Computed values

Compound & Space group & System & Functional & Remark & Result & lab value \\
\hline
SrMnO3 & Pm-3m & temperature: 300 & hybrid DFT (HSE06) & without scattering by spins & lattice thermal conductivity along the most conductive direction at 300 K from the Boltzmann transport equation with HSE06 10.68 W/mK; average isotopically pure lattice thermal conductivity at 300 K (BTE, HSE06) 10.70 W/mK; a-axis lattice thermal conductivity at 300 K (BTE, HSE06) 10.68 W/mK; κ$_{lat}$ along the b axis at 300 K from the phonon Boltzmann equation in HSE06 10.68 W/mK; lattice part of the thermal conductivity parallel to c at 300 K (Boltzmann transport theory, HSE06 hybrid DFT) 10.68 W/mK & - \\
Cs$_3$SbTe$_4$ & Pnma & - & hybrid DFT (HSE06) & - & computed band gap E$_g$ 1.45 eV & - \\
Rb$_2$CdZnP$_2$ & Pmma & temperature: 300 & Boltzmann equation in PET-MAD, on a structure that the potential relaxed and DFT didn't & - & coherence fraction κ$_C$/κ$_L$ at 300 K (MLIP, BTE) 4.24 %; τ$_{4ph}$⁻¹/τ$_{tot}$⁻¹ for heat-carrying phonons at T = 300 K (machine-learned potential, Boltzmann equation) 14.8 %; phonon mean free path at 50% cumulative lattice thermal conductivity at 300 K (BTE, machine-learning potential) 12.9 nm; 300 K lattice thermal conductivity (LTC) along a from the Peierls–Boltzmann equation using a machine-learned potential 1.30 W/mK; MLIP-BTE κ$_l$ ∥ b at 300 K 3.13 W/mK; κ$_L$ along c at 300 K (MLIP-BTE) 2.61 W/mK & - \\
AgBiTi$_2$O$_6$(10-14) surface & R3 & - & DFT (r2SCAN) & - & surface energy 0.91 J/m^2 & - \\
titanium(IV) oxide (TiO$_2$) & P-31m & - & hybrid DFT (HSE06) & without LO-TO splitting & top zone-centre optical mode 782 cm^-1 & TiO2 (P42/mnm): highest zone-centre phonon 828 cm⁻¹ (300 K, polarised Raman) \\
ZnSi7P2 & I-4m2 & - & hybrid DFT (HSE06) & - & electron Fermi-surface complexity factor calculated with the HSE06 hybrid functional 1.9; m$_e$* (HSE06, lightest direction) 0.22 m_0; m$_e$* (HSE06, heaviest direction) 5.90 m_0; minimum vertical separation between the two lowest conduction bands near the CBM (HSE06) 0.11 eV; assured electron complexity factor (HSE06) 1.9; assured electron density-of-states effective mass (HSE06) 0.51 m_0 & - \\
ordered CdAs$_{1.5}$P$_{0.5}$ & C2 & - & r2SCAN+rVV10 & - & shear modulus of elasticity 24 GPa; Young's modulus 61 GPa & - \\
CuTeBr & P4$_1$22 & - & optB86b-vdW & - & formation energy per atom -0.20 eV per atom & - \\